crystal	symmetry	system	lab value	method	volume [Å³/atom]
cubic AlMn4Ti3	Im-3m	-	-	r2SCAN	14
triclinic Ni2ScLi3	P-1	-	-	r2SCAN	17
monoclinic Hf2InFeO6	P21/c	-	-	r²SCAN+U	14
hexagonal RuTi2O	P-6m2	-	-	r2SCAN	12
La3Sn	Cmcm	-	La3Sn (Pm-3m): volume 33.65 Å³/atom (diffraction)	r2SCAN	32
monoclinic Ga2PtCaO5	C2/m	-	-	r2SCAN	11
monoclinic Co2Fe2VO10P	C2	-	-	r²SCAN+U	12
tetragonal Zr2SiO6	P42/mnm	-	-	r2SCAN	11
orthorhombic Co3Mo4Si5	Amm2	-	-	r2SCAN	12
Cu(OH)Br	P21/c	-	-	HSE06+D3	15
Al2V3O6	C2/m	-	-	r²SCAN+U	10
monoclinic MoNbGaO7	P21/c	-	-	r²SCAN+rVV10	11
rhombohedral Ir2Ni2S5	R-3m	-	-	r²SCAN+rVV10	16
orthorhombic manganese sesquioxide	Fdd2	-	Mn2O3 (Ia-3): volume 10.44 Å³/atom (diffraction)	r²SCAN+U	10
monoclinic LaSi3As5	P21	-	-	r²SCAN+rVV10	23
orthorhombic CoHfP	Pnma	-	-	r2SCAN	13
hexagonal IrGe	P63/mmc	-	IrGe (Pnma): volume 15.37 Å³/atom (diffraction)	r2SCAN	16
ScRhZnAl	F-43m	-	-	r2SCAN	15
γ-indium monoselenide	R3m	-	-	r²SCAN+rVV10	29
orthorhombic TaMg2O4	Imm2	spin-restricted	-	r2SCAN	11
rhombohedral GaLaO2	R-3m	-	-	r2SCAN	18
monoclinic VSCl	Cc	-	-	r²SCAN+rVV10	20
beta-V2O5	P21/m	-	V2O5 (Pmmn): volume 12.80 Å³/atom (292 K, diffraction)	r²SCAN+U+rVV10	11
LaBiZnO4	P4/nmm	-	-	r²SCAN+rVV10	16
triclinic N2H8Rb3Al4TaF22	P1	-	-	HSE06	12
rhombohedral AgMoSbS	R3m	-	-	r²SCAN+rVV10	20
monoclinic indium(III) sulfide	Cc	-	In2S3 (R-3c): volume 21.83 Å³/atom (diffraction)	r²SCAN+rVV10	26
CsCl-type NiMn	-	-	volume 13.23 Å³/atom (diffraction)	r2SCAN	12
alpha-PbO2-type titania	-	-	TiO2 (P42/mnm): volume 10.41 Å³/atom (diffraction)	r²SCAN+U	10
triclinic ZnYbCl5	P-1	-	-	r2SCAN	32
monoclinic Li3C2I	Cm	-	-	r2SCAN	19
orthorhombic TlCo2Sc	Pmma	-	-	PBEsol	16